First-principles data

## GaAlB$_2$N$_4$ (R3m, #160), biaxially strained by -1% in the (0001) plane
r²SCAN results
lattice constant a: 2.839 Å
lattice constant c: 28.39 Å
density: 4.385 g/cm³
mean distance to the nearest neighbour: 1.659 Å
shortest distance from B to its first shell of neighbours: 1.513 Å
longest distance from B to its first shell of neighbours: 1.525 Å

## ordered Hf$_{0.5}$Zr$_{0.5}$S$_2$ (P2/m, #10), biaxially strained by -0.8% in the (001) plane
r2SCAN+D3(BJ) results
lattice constant a: 5.804 Å
lattice constant b: 3.616 Å
lattice constant c: 6.325 Å
density: 4.978 g/cm³
mean distance to the nearest neighbour: 2.537 Å
shortest distance from S to its first shell of neighbours: 2.532 Å

## In$_3$Al$_2$SbTe$_6$ (C2/m, #12)
r²SCAN results
lattice constant a: 7.407 Å
lattice constant b: 12.74 Å
lattice constant c: 7.998 Å
density: 5.943 g/cm³
mean distance to the nearest neighbour: 2.965 Å
β of the conventional cell: 107.9 °

## BaSi$_2$ (barium disilicide) (P4$_3$32, #212), biaxially strained by +1% in the (111) plane
HSE06 results
lattice constant a: 6.753 Å
density: 4.174 g/cm³
mean distance to the nearest neighbour: 2.764 Å
shortest distance from Si to its first shell of neighbours: 2.447 Å
longest distance from Si to its first shell of neighbours: 2.467 Å
strain normal to the (111) plane: -0.389 %
measured: unstrained BaSi2 (cubic SrSi2 type, P4332): a = 6.715 Å (metastable phase); unstrained BaSi2 (orthorhombic BaSi2 type, Pnma): density = 3.68 g/cm³

## Pt3Ag2Cu (P-3m1)
r²SCAN results
lattice constant a: 2.769 Å
lattice constant c: 13.74 Å
density: 15.73 g/cm³
mean distance to the nearest neighbour: 2.697 Å

## B$_4$CO$_4$ (I$\bar{4}$, #82), at a pressure of 2.5 GPa
r²SCAN results
lattice constant a: 5.691 Å
lattice constant c: 3.682 Å
density: 3.321 g/cm³
mean distance to the nearest neighbour: 1.501 Å
shortest distance from B to its first shell of neighbours: 1.494 Å
longest distance from B to its first shell of neighbours: 1.558 Å

## PrIrPt (Imma), -1% uniaxial strain along [100]
PBEsol results
lattice constant a: 5.266 Å
lattice constant b: 5.393 Å
lattice constant c: 7.627 Å
density: 16.20 g/cm³
mean distance to the nearest neighbour: 2.809 Å
shortest distance from Ir to its first shell of neighbours: 2.681 Å

## HfZrGe$_2$O$_8$ (I$\bar{4}$m2, #119)
r²SCAN results
lattice constant a: 6.692 Å
lattice constant c: 6.266 Å
density: 6.426 g/cm³
mean distance to the nearest neighbour: 1.806 Å
shortest distance from Ge to its first shell of neighbours: 1.742 Å
longest distance from Ge to its first shell of neighbours: 1.743 Å

## NaYO2 (P63/mmc), -1% uniaxial strain along [11-20]
r²SCAN results
lattice constant a: 3.390 Å
lattice constant c: 11.27 Å
density: 4.289 g/cm³
mean distance to the nearest neighbour: 2.341 Å
shortest distance from O to its first shell of neighbours: 2.277 Å
longest distance from O to its first shell of neighbours: 2.572 Å

## 2H-ScCuO2 (P63/mmc), -1% uniaxial strain along [1-100]
r²SCAN results
lattice constant a: 3.194 Å
lattice constant c: 11.38 Å
density: 4.615 g/cm³
mean distance to the nearest neighbour: 1.893 Å
shortest distance from O to its first shell of neighbours: 1.822 Å
longest distance from O to its first shell of neighbours: 1.822 Å
measured: unstrained ScCuO2 (P63/mmc): a = 3.216, c = 11.407 Å (100 K, diffraction)

## Zn2SnSiAs4 (I-42m), -0.8% biaxial strain in the (001) plane
HSE06 results
lattice constant a: 5.665 Å
lattice constant c: 11.58 Å
density: 5.158 g/cm³
mean distance to the nearest neighbour: 2.422 Å
shortest distance from Si to its first shell of neighbours: 2.370 Å
longest distance from Si to its first shell of neighbours: 2.370 Å

## beta-lead dioxide (P4$_2$/mnm, #136)
r²SCAN results
lattice constant a: 4.987 Å
lattice constant c: 3.403 Å
density: 9.389 g/cm³
mean distance to the nearest neighbour: 2.167 Å
mean distance from Pb to its 6 nearest neighbours: 2.174 Å
measured: a = 4.95 Å, density = 9.3 g/cm³

## Co2NiAl3 (C2/m)
r²SCAN results
lattice constant a: 8.360 Å
lattice constant b: 3.800 Å
lattice constant c: 4.916 Å
density: 6.035 g/cm³
mean distance to the nearest neighbour: 2.398 Å
β of the conventional cell: 114.9 °

## Rh$_5$Mg (Cmmm, #65)
r²SCAN results
lattice constant a: 3.815 Å
lattice constant b: 11.66 Å
lattice constant c: 3.797 Å
density: 10.60 g/cm³
mean distance to the nearest neighbour: 2.666 Å

## TiIrGe (P$\bar{6}$m2, #187), +1.5% axial strain in the [0001] direction
r²SCAN results
lattice constant a: 4.245 Å
lattice constant c: 2.908 Å
density: 11.44 g/cm³
mean distance to the nearest neighbour: 2.584 Å
shortest distance from Ti to its first shell of neighbours: 2.850 Å
longest distance from Ti to its first shell of neighbours: 2.908 Å

## ZrTa2N (P4/nmm)
r²SCAN results
lattice constant a: 3.323 Å
lattice constant c: 11.15 Å
density: 12.60 g/cm³
mean distance to the nearest neighbour: 2.306 Å